rVV10 gives PdSeS (P21/c) (+0.5% uniaxial strain along [001]) a lattice constant a of 5.723 Å, a lattice constant b of 5.822 Å, a lattice constant c of 7.696 Å, a density of 5.636 g/cm³, a mean distance to the nearest neighbour of 2.323 Å and a shortest distance from S to its first shell of neighbours of 2.139 Å. PBE predicts that VMoN2 (P4/mmm) (keeping the NbVN2 lattice) has a density of states within about 0.2 eV of the Fermi level of 0.865 states/eV per atom, a mean Fermi velocity of 3.450 10⁵ m/s, a spin polarisation near the Fermi level of 15.97 % and a largest spin moment on one atom of 1.044 μB. PW91 predicts that GeHf5N8 (Pm) (remark: doubtful) has a mean electron effective mass of 0.45 electron masses. SevenNet-l3i5 (machine-learned potential) predicts that B2 VRu (Pm-3m) (+1% biaxial strain in the (001) plane) has an energy relative to the unstrained cell of 2.158 meV/atom and a mean in-plane stress, positive in tension of 2.549 GPa. GFN1-xTB (tight binding) predicts that HfTi4N5 (I4/m) has a lowest optical phonon at the zone centre (negative if imaginary) of 151.5 cm⁻¹. PBE predicts that CdS (P3m1) has a lowest optical phonon at the zone centre (negative if imaginary) of 20.60 cm⁻¹. SCAN gives NaLi3 (Fm-3m) a density of states within about 0.2 eV of the Fermi level of 0.439 states/eV per atom and a mean Fermi velocity of 8.863 10⁵ m/s. PBEsol predicts that ScInZn3O6 (R3m) (keeping the Zn3InAlO6 lattice) has a hole mass (harmonic mean over directions) of 1.230 m_e. Measurements on ZnS (F-43m) find a volume of 19.78 Å³/atom (diffraction). r2SCAN predicts that sphalerite (ZnS) has a volume of 19.5 Å³ per atom. PBE predicts that AlGa4ScN6 (P3m1) has a hole mass (harmonic mean over directions) of 0.671 m_e. LDA gives Fe5Mn2 (R-3m) (remark: doubtful) a theoretical band gap of 0.00 eV. MACE-MPA-0 (machine-learned potential) gives CoMgO2 (P3m1) (remark: not the ground state) a volume of 12.3 Å³ per atom. PBEsol predicts that a 2D sheet of ReSSe has a density of states within about 0.2 eV of the Fermi level of 0.532 states/eV per atom and a mean in-plane Young's modulus of the sheet of 134.2 N/m. r2SCAN predicts that Co2IrTi (P4/mmm) (+1% isotropic strain within the (110) plane) has a density of states within about 0.2 eV of the Fermi level of 0.979 states/eV per atom, a mean Fermi velocity of 3.122 10⁵ m/s, an energy relative to the unstrained cell of 3.681 meV/atom and a mean in-plane stress, positive in tension of 5.109 GPa. LDA gives Ti2ZrHfSe8 (P3m1) (+2% isotropic strain within the (0001) plane) a density of states within about 0.4 eV of the Fermi level of 0.367 states/eV per atom. In experiments on SiC (P63mc), the hole mass is 1 m_e (4H, 300 K). PBE predicts that 4H-SiC has a hole mass (harmonic mean over directions) of 0.623 m_e. LDA predicts that YAgCs2Cl6 (Fm-3m) has a mean electron effective mass of 0.36 electron masses. In the lab, unstrained AgF (rocksalt, Fm-3m) shows a band gap of 2.8 eV (indirect). AM05 predicts that rock-salt AgF (Fm-3m) (-1% biaxial strain in the (110) plane) has a theoretical band gap of 0.00 eV. As measured, K (Im-3m) has a volume of 72.23 Å³/atom (78 K, diffraction). PBE predicts that K (Im-3m) (remark: doubtful) has a volume of 71.8 Å³ per atom. SevenNet-0 (machine-learned potential) gives TaTi4N5 (Immm) a volume of 9.9 Å³ per atom. GFN1-xTB (tight binding) gives AlGa2P3 (I-4m2) a volume of 22.1 Å³ per atom. PBE gives GaTlPAs (Pmm2) a density of 6.070 g/cm³, a mean distance to the nearest neighbour of 2.506 Å, a lattice constant a of 4.145 Å, a lattice constant b of 4.188 Å, a lattice constant c of 5.988 Å and a mean distance from the Ga site to its 4 nearest neighbours of 2.475 Å. r2SCAN predicts that BiKO2 (R-3m) (under 7.5 GPa pressure) has a lattice constant a of 3.512 Å, a lattice constant c of 18.03 Å, a density of 7.244 g/cm³, a mean distance to the nearest neighbour of 2.462 Å, a shortest distance from K to its first shell of neighbours of 2.667 Å and a longest distance from K to its first shell of neighbours of 2.667 Å. SevenNet-l3i5 (machine-learned potential) predicts that nickelskutterudite (NiAs3) (Im-3) has a formation energy of -0.22 eV per atom.